First-principles data

tetragonal W14TaMo (I-42m)
functional: DFT (LDA)
density of states within about 0.4 eV of the Fermi energy: 0.440 states/eV per atom
mixing energy relative to W7Mo and W7Ta in the P-4m2 structure: -2.439 meV/atom

rhombohedral GeSb2Te4 (GST-124) (R-3m), silicon-for-antimony substitution (Si_Sb), substituted fraction x = 1/8
functional: DFT-PBE
density of states within about 0.4 eV of the Fermi energy: 0.402 states/eV per atom

hexagonal VNb2CN2 (P-6m2)
functional: SCAN
density of states within about 0.4 eV of the Fermi energy: 0.416 states/eV per atom

monoclinic SnSi3Ge2C2 (Cm)
functional: DFT (r2SCAN)
density of states within about 0.4 eV of the Fermi energy: 0.130 states/eV per atom

rhombohedral TaNbC2 (R-3m), neutral carbon vacancy (V_C), supercell of 28 atoms
functional: DFT-PBEsol
density of states within about 0.4 eV of the Fermi energy: 0.349 states/eV per atom

A15 Mo3Ge (Pm-3n)
functional: DFT (LDA)
density of states within about 0.4 eV of the Fermi energy: 0.515 states/eV per atom

SiAl2 (I4/mmm)
functional: DFT-PBEsol
density of states within about 0.4 eV of the Fermi energy: 0.376 states/eV per atom

hexagonal MgMn6Al3As3 (P-6m2)
functional: DFT (LDA)
density of states within about 0.4 eV of the Fermi energy: 0.821 states/eV per atom
spin polarization near EF: 17.13 %
maximum local spin moment: 1.805 μB

trigonal Hf2TiCN2 (P3m1), neutral nitrogen vacancy (V_N) (next to 6 Hf), supercell of 24 atoms
functional: DFT-PBE
density of states within about 0.4 eV of the Fermi energy: 0.317 states/eV per atom

cubic NiIn2 (Fm-3m), neutral indium vacancy (V_In), supercell of 24 atoms
functional: optB88-vdW
density of states within about 0.4 eV of the Fermi energy: 0.468 states/eV per atom

Zr4Co7Ge6 (Im-3m), Ta substituting for Zr, 1 in 8
functional: rev-vdW-DF2
density of states within about 0.4 eV of the Fermi energy: 0.590 states/eV per atom

rhombohedral V2Te3 (R-3)
functional: LAK
density of states within about 0.4 eV of the Fermi energy: 0.650 states/eV per atom
spin polarization near EF: 89.14 %
maximum local spin moment: 2.205 μB

HfZr5N6 (P-6m2), neutral Zr vacancy (site 1 of 3), 36-atom cell
functional: optB88-vdW
density of states within about 0.4 eV of the Fermi energy: 0.272 states/eV per atom

rhombohedral PbSiGe2 (R3m)
functional: DFT (LDA)
density of states within about 0.4 eV of the Fermi energy: 0.170 states/eV per atom

orthorhombic Ti4Si3Ge (Cmmm), scandium-for-titanium substitution (Sc_Ti) (site 1 of 2), doped with 6.25% scandium
functional: DFT-PBE
density of states within about 0.4 eV of the Fermi energy: 0.656 states/eV per atom

bcc metallic lithium
functional: PBE+D3
density of states within about 0.4 eV of the Fermi energy: 0.480 states/eV per atom
Drude plasma energy ħω_p averaged over directions: 6.862 eV
product of resistivity and electron mean free path, averaged over directions: 9.011 10⁻¹⁶ Ω m²
expt.: plasma energy = 6.4 eV (by fitting optical data)